Calculated properties

formula & space group & theory & r²SCAN bandgap excluding SOC [eV] & experiment \\
\hline
C16H14BrNO4 & P21 & r2SCAN meta-GGA & 3.72 & - \\
InBiCs2Br6 & P21/c & r2SCAN meta-GGA & 1.23 & - \\
Sr2GeSe3 & C2/c & r2SCAN meta-GGA & 2.45 & - \\
ZnPbCs2Cl6 & Fm-3m & r2SCAN meta-GGA & 2.98 & - \\
HgBa2O2Br2 & C2/m & r2SCAN meta-GGA & 3.99 & - \\
YAgS2 & I41md & r2SCAN meta-GGA & 1.30 & - \\
C11H8F7N2O3PS & Pc & r2SCAN meta-GGA & 2.91 & - \\
Mo3WSe4S4 & P3m1 & r2SCAN meta-GGA & 0.61 & - \\
BiSbCl & C2/m & r2SCAN meta-GGA & 0.60 & - \\
CuAg3S2 & I41/a & r2SCAN meta-GGA & 1.35 & CuAg3S2 (jalpaite, I41/amd): band gap = 1.05 eV (298 K, direct) \\
LiCl2 & P-1 & r2SCAN meta-GGA & 3.01 & - \\
CsCaInBr6 & P312 & r2SCAN meta-GGA & 3.46 & - \\
PdLa2O4 & Cmce & r2SCAN meta-GGA & 0.37 & - \\
CdSnSbP & Cc & r2SCAN meta-GGA & 0.31 & - \\
Na2KPOS3 & Cm & r2SCAN meta-GGA & 3.63 & - \\
carbon nitride imide (C2HN3) & - & r2SCAN meta-GGA & 4.99 & - \\
Cu2GeS3 & Cmc21 & r2SCAN meta-GGA & 0.70 & Cu2GeS3 (Cc): band gap = 1.65 eV (powder, 295 K, quantum-efficiency edge) \\
C4H14N2O10Te2V2 & P-1 & r2SCAN meta-GGA & 3.22 & - \\
CsRbC2 & Pnma & r2SCAN meta-GGA & 3.81 & - \\
La2SeS2 & Immm & r2SCAN meta-GGA & 2.50 & - \\
C18H10Cl2 & P-1 & r2SCAN meta-GGA & 1.23 & - \\
Tl4Mg3Cl10 & I4/mmm & r2SCAN meta-GGA & 4.56 & - \\
SrZn(SO4)2 & R-3 & r2SCAN meta-GGA & 6.09 & - \\
Tl3Fr2Cl5 & C2/m & r2SCAN meta-GGA & 3.26 & - \\